First-principles data

| Formula | Symmetry | Case | Method | Mean atomic volume [A^3/atom] | expt. |
|---|---|---|---|---|---|
| CuSc$_{3}$O | #221 | - | SevenNet-l3i5 (machine-learned potential) | 16.2 | - |
| Ca$_{2}$RbCl$_{5}$ | #71 | - | SCAN+rVV10 | 26.5 | - |
| GaTlSrP$_{2}$ | #12 | - | PET-MAD-S 1.6 (machine-learned potential) | 25.1 | - |
| Ta$_{2}$AlLaO$_{8}$ | #10 | - | DFT (r2SCAN) | 12.3 | - |
| Ru$_{2}$SrS$_{4}$O$_{2}$ | #5 | biaxially strained by -2% in the (001) plane | r2SCAN+SOC | 18.6 | - |
| CsK3H4 | I4/mmm | +0.8% biaxial strain in the (001) plane | DFT (LDA) | 23.2 | - |
| Hg$_{2}$SbI$_{2}$ | #2 | - | rVV10 | 36.4 | - |
| PtIrCaO$_{6}$ | #149 | - | optB88-vdW | 13.1 | - |
| Sn$_{2}$ZrS$_{2}$Se$_{4}$ | #156 | - | r2SCAN+D3(BJ) | 25.0 | - |
| PtIrLa | #74 | - | optB88-vdW | 20.0 | - |
| SnCuNi$_{2}$ | #119 | - | PET-OMat-S (machine-learned potential) | 13.4 | SnCuNi2 (Fm-3m): volume 13.05 Å³/atom (diffraction) |
| MoHf$_{3}$C$_{2}$Si$_{2}$ | #156 | - | DFT-PBEsol | 14.4 | - |